DFT results

cubic ScNi₂ intermetallic (Fd3̄m)
functional: DFT-r2SCAN
lattice parameter a: 6.855 Å
volumetric mass density: 6.695 g/cm^3
mean NN distance: 2.563 Å
shortest Ni–neighbor distance in the first coordination shell: 2.424 Å
longest Ni bond length in the first coordination shell: 2.424 Å
experiment: a = 6.926 Å (diffraction)

Cd3Sn2Se2Te3 (C2/m)
functional: DFT-r2SCAN
lattice parameter a: 14.19 Å
b-axis length: 4.327 Å
c lattice constant: 10.55 Å
volumetric mass density: 6.640 g/cm^3
mean NN distance: 2.875 Å
lattice angle β of the conventional cell: 120.5 deg

triclinic C₁₂H₁₀N₂Te₂ (P1), under 3 GPa pressure
functional: r2SCAN+D3(BJ)
lattice parameter a: 5.035 Å
b-axis length: 6.711 Å
c lattice constant: 8.463 Å
volumetric mass density: 2.761 g/cm^3
mean NN distance: 1.246 Å
shortest C–neighbor distance in the first coordination shell: 1.086 Å

tetragonal strontium manganese arsenide SrMnAs (P4/nmm), under 4.5 GPa pressure
functional: DFT-PBEsol
lattice parameter a: 3.852 Å
c lattice constant: 8.140 Å
volumetric mass density: 5.980 g/cm^3
mean NN distance: 2.594 Å
average of the 4 shortest interatomic distances from the As site: 2.394 Å

triclinic C₁₄H₁₂CoN₂O₁₀ (P1̄)
functional: r2SCAN+rVV10
lattice parameter a: 4.927 Å
b-axis length: 6.502 Å
c lattice constant: 12.10 Å
volumetric mass density: 2.003 g/cm^3
mean NN distance: 1.170 Å
shortest Co–neighbor distance in the first coordination shell: 2.068 Å

cubic magnesium titanium oxide Mg₆TiO₈ (Fm3̄m)
functional: DFT-HSE06
lattice parameter a: 8.423 Å
volumetric mass density: 3.575 g/cm^3
mean NN distance: 2.031 Å
shortest Mg–neighbor distance in the first coordination shell: 2.106 Å
longest Mg bond length in the first coordination shell: 2.112 Å

rhombohedral lanthanum aluminum sulfide LaAlS₃ (R3̄c), -3% uniaxial deformation along [11̄00]
functional: DFT-HSE06
lattice parameter a: 6.626 Å
c lattice constant: 15.62 Å
volumetric mass density: 4.293 g/cm^3
mean NN distance: 2.458 Å
shortest S–neighbor distance in the first coordination shell: 2.364 Å
longest S bond length in the first coordination shell: 2.457 Å

monoclinic Ge₄SeTe₃ (Pm), under 2 GPa pressure
functional: DFT-HSE06
lattice parameter a: 4.218 Å
b-axis length: 8.151 Å
c lattice constant: 5.887 Å
volumetric mass density: 6.179 g/cm^3
mean NN distance: 2.701 Å
shortest Ge–neighbor distance in the first coordination shell: 2.593 Å